Calculated properties

La2CuZn5 [Amm2, #38] by DFT-PBE → volume 20.0 Å³/atom
ScCrTi2O6 [P1, #1] by r²SCAN+U → volume 10.7 Å³/atom
sulvanite-type Cu3TaS4 [P-43m, #215] by DFT-HSE06 → volume 21.7 Å³/atom
MnFeAs [Pnma] by DFT-PBE → volume 13.0 Å³/atom [experiment: MnFeAs (P4/nmm): volume = 14.00 Å³/atom (diffraction)]
CsHgInF6 [Pmmm] by DFT-r2SCAN → volume 21.4 Å³/atom
TlCoMn3O8 [P-3m1] by r²SCAN+rVV10 → volume 13.9 Å³/atom
ThMnPN [P4/nmm, #129] by DFT-r2SCAN → volume 18.0 Å³/atom
RbBO2 [R-3c] by DFT-r2SCAN → volume 16.1 Å³/atom [experiment: volume = 16.12 Å³/atom (293 K, diffraction)]
tetragonal SiS2 [I-42d] by r²SCANh → volume 22.2 Å³/atom [experiment: volume = 21.34 Å³/atom (diffraction)]
La2CuZn4 [P4/nmm, #129] by DFT-r2SCAN → volume 20.4 Å³/atom
LiAgF4 [P21/c, #14] by DFT-r2SCAN → volume 12.4 Å³/atom
K2Ta3Cl9 [C2/m, #12] by rev-vdW-DF2 → volume 25.0 Å³/atom [experiment: volume = 25.31 Å³/atom (293 K, diffraction)]
MnScO3 [R3, #146] by r²SCAN+U → volume 10.9 Å³/atom
CaPt(CN)2 [Immm, #71] by DFT-r2SCAN → volume 17.0 Å³/atom
CuB3As2S2 [P-4m2] by DFT-r2SCAN → volume 14.0 Å³/atom
SrPuO4 [C2/m, #12] by DFT-r2SCAN → volume 13.6 Å³/atom